First-principles data

LiThGe [I4/mmm] by DFT-r2SCAN -> density 7.37 g/cc, cohesive energy per atom 4.38 eV atom⁻¹, N(EF) 0.59 per eV per atom
V3Cr2B12 [R-3m] by DFT-r2SCAN -> G 239 GPa, modulus of elasticity in tension 549 GPa
cubic Gd4Pt3Bi4 [P-43m, No. 215] by DFT-r2SCAN -> net magnetic moment μ 0.0 Bohr magnetons per atom
SmThN2 [R-3m] by DFT-r2SCAN -> formation enthalpy -1.8 eV atom⁻¹
orthorhombic Ag3AsS4 [Pmn21, No. 31] by DFT-PBE -> computed band gap 0.3 eV
hexagonal Mn2Ni3Ge [P63/mmc, No. 194] by r²SCAN+rVV10 -> density 8.06 g/cc, energy above the lowest-energy combination of other phases -13 meV/atom, cohesive energy per atom 4.61 eV atom⁻¹, N(EF) 0.51 per eV per atom
cubic BiNi5Te3 [Fm-3m, No. 225] by DFT-PBEsol -> net magnetic moment μ 0.0 Bohr magnetons per atom
monoclinic CdSe2O5 [C2/c, No. 15] by DFT-PBE -> mean atomic volume 16 Å³/atom; vs lab value: volume 14.89 Å³/atom (298 K, diffraction)
orthorhombic CsTiBr3 [Cmcm, No. 63] by r²SCAN+rVV10 -> density 4.47 g/cc, energy above the lowest-energy combination of other phases -49 meV/atom, cohesive energy per atom 3.74 eV atom⁻¹
monoclinic K3Fe2Br2Cl7 [C2, No. 5] by r²SCAN+U+rVV10 -> net magnetic moment μ 0.0 Bohr magnetons per atom
tetragonal CoAlBO4 [I-4, No. 82] by r²SCAN+U -> formation enthalpy -2.5 eV atom⁻¹
TlSr2RuO6 [C2/m] by DFT-r2SCAN -> mean atomic volume 14 Å³/atom